First-principles data

ScGaAlN3 (I4mm), +1.5% shear strain between [110] and [001] | SCAN | computed band-gap energy 1.21 eV
SnS (tin(II) sulfide) (P42/mmc), on the lattice of PtS | r2SCAN | electronic DOS in a window of about ±0.2 eV centered on the Fermi energy 0.477 states/eV per atom
HfNbCN (P3m1) | PBEsol | bulk resistivity at room temperature 24.0 μΩ·cm
KNaTe (potassium sodium telluride) (P4/nmm) | PBEsol | isotropic shear modulus μ (Hill approximation) 9.92 GPa | isotropic Young's modulus in the Voigt–Reuss–Hill (VRH) scheme 25.20 GPa | c11 33.71 GPa | c12 6.54 GPa | c13 13.42 GPa
BP (Fm-3m) | r2SCAN | electronic DOS in a window of about ±0.2 eV centered on the Fermi energy 0.350 states/eV per atom | average Fermi velocity 11.70 10⁵ m/s | energy relative to wurtzite 1208 meV/atom
NaYS2 (sodium yttrium sulfide) (R-3m), at 1 GPa | PBEsol | mean atomic volume 21.6 Å³/atom [experiment: NaYS2 (R-3m) at ambient pressure: volume 22.49 Å³/atom (302 K, diffraction)]
AgScS2 (silver scandium sulfide) (R-3m) | PBEsol | volumetric mass density 4.860 g/cm³ | nearest-neighbor distance averaged over all atoms 2.614 Å | a-axis lattice constant 3.745 Å | lattice parameter c 18.31 Å | mean distance between the silver site and the 6 closest atoms 2.717 Å
fluorite-type niobium dihydride | PBEsol | bulk resistivity at room temperature 11.3 μΩ·cm
Sr-Cd compound SrCd (Pm-3m) | PBEsol+D3(BJ) | electronic DOS in a window of about ±0.2 eV centered on the Fermi energy 0.656 states/eV per atom | average Fermi velocity 5.869 10⁵ m/s | direction-averaged Drude plasma frequency 4.923 eV | direction-averaged ρλ 14.79 10⁻¹⁶ Ω m²
Be2SeS (P-4m2), 4 + 4 superlattice | PBEsol | mean atomic volume 15.5 Å³/atom
CsCl-type YCu | r2SCAN | bulk resistivity at room temperature 18.7 μΩ·cm
zinc-blende InP (F-43m), at 6 GPa | PW91 | computed band-gap energy 1.01 eV [experiment: InP (cubic (-43m), F-43m) at ambient pressure: band gap 1.35 eV]
alpha-molybdenum diboride (P6/mmm), at 8 GPa | PBEsol (remark: without LO-TO splitting) | highest-frequency Γ mode without LO–TO splitting 892 cm-1
gamma-TiAl (P4/mmm) | PET-OMat-S (machine-learned potential) | ΔH_f -0.41 eV per atom [experiment: formation enthalpy -72.7 kJ/mol]
GaAs (gallium(III) arsenide), +3% uniaxial strain along [001] | GFN1-xTB (tight binding) | strain-induced change in total energy 3.781 meV/atom | applied uniaxial stress (σ > 0 for tension) 1.746 GPa
Pb3CdSe4 (lead cadmium selenide) (R-3m) | PBEsol | direction-averaged hole mass m_h (harmonic mean) 0.207 m_e | isotropic shear modulus μ (Hill approximation) 24.14 GPa | isotropic Young's modulus in the Voigt–Reuss–Hill (VRH) scheme 63.60 GPa | c11 87.07 GPa | c12 41.89 GPa